DFT results

PdPt3 (space group Pm-3m)
functional: EAM (force field)
B$_0$: 284 GPa

InAl3P4 (space group P-4m2)
functional: PET-OMAD-S (machine-learned potential)
B$_0$: 78 GPa

BInN2 (space group I-42d)
functional: GGA-PBEsol
B$_0$: 229 GPa

SrCaS$_2$ (space group P4/mmm)
functional: GGA-PBEsol
B$_0$: 57 GPa

HInO2 (space group Pmn21)
functional: PET-OMAD-S (machine-learned potential)
B$_0$: 130 GPa

Ta$_2$AsP (space group P$\bar{6}$m2)
functional: GGA-PBEsol
B$_0$: 201 GPa

wurtzite AgBr
functional: GGA-PBEsol
B$_0$: 37 GPa
lab value: AgBr (Fm-3m): bulk modulus = 40.5 GPa (300 K)

WGeTa (space group I4mm)
functional: r²SCAN
B$_0$: 219 GPa